Simulation summary

AgLi2LaP2 [P-3m1], uniaxial [0001] strain of +1.5% by DFT (LDA) → average volume per atom 17.0 Å³ per atom
SrSc2SnO6 [R3], at 4 GPa by DFT-PBEsol → ε(0) 15.4
NaSiH [P21/m] by DFT-PBEsol → lowest q = 0 optical phonon frequency ν_opt (minus sign if imaginary) 132.2 cm⁻¹
gadolinium vanadate (GdVO4) [P4/nbm], uniaxial [110] strain of -3% by DFT-PBEsol → average volume per atom 11.7 Å³ per atom [experimental value: unstrained GdVO4 (I41/amd): volume = 13.63 Å³/atom (diffraction)]
ordered In0.25Al0.75P0.5Sb0.5 [P3m1] by PET-OMat-S (machine-learned potential) (remark: without LO-TO splitting) → highest Γ-point phonon frequency 414 cm⁻¹
Ta4Mo5 [P-3m1] by TM (remark: doubtful: it includes the strain energy of another functional's geometry) → heat of formation -0.19 eV atom⁻¹
Sn3TeSe8 [R-3m] by vdW-DF-cx → average volume per atom 26.6 Å³ per atom
Cd2GeS4 [I-42m] by MACE-MPA-0 (machine-learned potential) → average volume per atom 26.1 Å³ per atom